When Cd3S2Se (P3m1) (at p = 3 GPa) is calculated with Stillinger-Weber (force field), the bulk elastic modulus is 67 GPa.

When CuZnSn2O6 (copper zinc tin oxide) (R3) is calculated with MACE-MPA-0 (machine-learned potential), the E_form is -1.45 eV atom⁻¹.

When silver (I4/mmm) is calculated with GGA-PBEsol, the theoretical density is 10.67 g/cm³, the average nearest-neighbor distance is 2.803 Å, the unit-cell edge length a is 3.359 Å, the lattice parameter c is 2.976 Å and the minimum distance from Ag to any other atom is 2.803 Å. In experiments on Ag (Fm-3m), the density is 10.5 g/cm³ (pure).

We ran GGA-PBE on Co2NiSi6 (cobalt nickel silicide) (I4/mmm) ((001) biaxial strain, ε = +1.2%) and found that its lowest q = 0 optical phonon frequency ν_opt (minus sign if imaginary) is 137.2 cm-1.

We ran PBE+D3(BJ) on NbPtSe4 (niobium platinum selenide) (P2/m) (at p = 2 GPa) and found that its maximum first-shell bond length around niobium is 2.601 Å and its ΔV/V_0 is -3.927 %.

We ran GGA-PBEsol on ZnGeO2 (Cmc2_1) and found that its theoretical density is 6.084 g/cm³, its average nearest-neighbor distance is 1.897 Å, its lattice constant b is 4.717 Å, its lattice parameter c is 9.259 Å and its average distance from the Zn site to its 5 nearest neighbors is 2.188 Å.

When monoclinic molybdenum ditelluride is calculated with r2SCAN+D3(BJ), the atomic volume is 25.7 Å³ per atom. When MoTe2 (P63/mmc) is measured, the volume is 24.96 Å³/atom (diffraction).

We ran GGA-PBE on NaGe3P3 (Pmc2_1) ((001) in-plane biaxial strain of -3%, no out-of-plane cell relaxation) and found that its calculated band gap E_g is 1.07 eV. In the lab, unstrained NaGe3P3 (Pmc21) shows a band gap of 2.06 eV (powder, diffuse reflectance).

When zinc-blende gallium nitride is calculated with MACE-MPA-0 (machine-learned potential), the E_form is -0.52 eV atom⁻¹. Experiment gives GaN (P63mc) a formation enthalpy of -160 kJ/mol (298 K, thermochemical tables).

When Sr2HfSnO6 (strontium hafnium tin oxide) (Fm-3m) is calculated with r²SCAN, the unit-cell edge length a is 8.175 Å, the theoretical density is 6.911 g/cm³ and the average nearest-neighbor distance is 2.208 Å.

We ran GGA-PBEsol on Zn3TlPAs2 (P-6m2) ((0001) in-plane biaxial strain of +1%, no out-of-plane cell relaxation) and found that its average DOS within approximately ±0.2 eV of the Fermi level is 0.496 states/eV per atom and its strain energy per atom is 1.485 meV per atom.

When Rb4CdNi3F12 (rubidium cadmium nickel fluoride) (R-3m) is calculated with PBE+U, the unit-cell edge length a is 6.108 Å and the lattice parameter c is 30.26 Å.

When wurtzite indium arsenide ((0001) biaxial strain, ε = +1%) is calculated with GGA-PBEsol, the unit-cell edge length a is 4.331 Å, the lattice parameter c is 7.008 Å, the theoretical density is 5.535 g/cm³, the average nearest-neighbor distance is 2.641 Å, the shortest In–neighbor distance in the first coordination shell is 2.641 Å and the maximum first-shell bond length around indium is 2.645 Å. When unstrained InAs (sphalerite, F-43m) is measured, the density is 5.66 g/cm³. When unstrained InAs (wurtzite, P63mc) is measured, a = 4.274 Å.

When Co3NiSi8 (cobalt nickel silicide) (Cmmm) ((001) biaxial strain, ε = -1.5%) is calculated with GGA-PBEsol, the atomic volume is 12.4 Å³ per atom.

We ran vdW-DF on HfNbC2 (hafnium niobium carbide) (P4/mmm) and found that its elastic Debye temperature θ_D is 621.7 K.

We ran GGA-PBE on LiFeNbO4 (lithium iron niobium oxide) (Imma) (shear strain of +4.5% between the [100] and [010] directions) and found that its average nearest-neighbor distance is 2.017 Å, its shortest O–neighbor distance in the first coordination shell is 1.991 Å and its maximum first-shell bond length around oxygen is 2.212 Å.